Calculated properties

| compound | space group | system | functional | volume per atom [Å³/atom] | expt. |
|---|---|---|---|---|---|
| alpha′-Ag₃In | Pm3̄m | under biaxial strain of +1.6% in the (111) plane | PET-OMAD-S (machine-learned potential) | 18 | unstrained Ag3In (Pm-3m): volume 17.79 Å³/atom (diffraction) |
| W₂NbReS₈ (tungsten niobium rhenium sulfide) | P3m1 | - | PBE+D3(BJ) | 18 | - |
| ZrHf₃Si₄ (zirconium hafnium silicide) | Pm | under biaxial strain of -1.2% in the (001) plane | PET-OMat-S (machine-learned potential) | 17 | - |
| yttrium orthoaluminate perovskite | - | - | PBEsol | 10 | YAlO3 (P63/mmc): volume 12.34 Å³/atom (diffraction) |